| Crystal | Symmetry | System | Method | Mean atomic volume [Å³ per atom] | observed |
|---|---|---|---|---|---|
| Ge2CO6 | C222 | at 7.5 GPa | r2SCAN meta-GGA | 12 | - |
| AlGaInP₃ | P3m1 | (0001) biaxial strain, ε = +1% | GFN1-xTB (tight binding) | 24 | - |
| S₂Ti | P3̄m1 | - | r²SCAN+rVV10 | 19 | volume = 18.96 Å³/atom (diffraction) |
| BaZn2As2 | Pnma | -3% uniaxial strain along [100] | DFT-LDA | 21 | unstrained BaZn2As2 (Pnma): volume = 23.19 Å³/atom (diffraction) |
| Al₃O₆Y | R3 | [0001] axis strained uniaxially by -3.6% | MACE-MPA-0 (machine-learned potential) | 10 | - |
| Cr₂Tl | I4/mmm | [001] axis strained uniaxially by +1.5% | DFT (PBEsol) | 15 | - |
| Cd₂SSe | P3m1 | - | r2SCAN meta-GGA | 27 | - |
| BiO₄Re | Cmcm | - | PET-MAD-S 1.6 (machine-learned potential) | 13 | volume = 13.20 Å³/atom (diffraction) |
| AlNbO4 | P-4m2 | - | r²SCAN+rVV10 | 10 | - |
| Ge₅Si₄Sn | I4̄ | - | r2SCAN meta-GGA | 23 | - |
| Al₈As₇Sb | Pm | - | MACE-MPA-0 (machine-learned potential) | 24 | - |
| Pd₃Pt₅Si₈ | Pm | [001] axis strained uniaxially by +1% | PET-OMAD-S (machine-learned potential) | 15 | - |
| B₈MoW₃ | P3m1 | [0001] axis strained uniaxially by +1.6% | MACE-MPA-0 (machine-learned potential) | 9 | - |
| trirutile F₆Li₂Ti | - | [100] axis strained uniaxially by -1.5% | DFT (PBE) | 11 | unstrained F6Li2Ti (P42/mnm): volume = 10.64 Å³/atom (diffraction) |
| MoSe₄W | Pmmn | [010] axis strained uniaxially by +0.5% | PBE+D3(BJ) | 20 | - |
| MoNb | R3̄m | - | DFT (PBEsol) | 17 | - |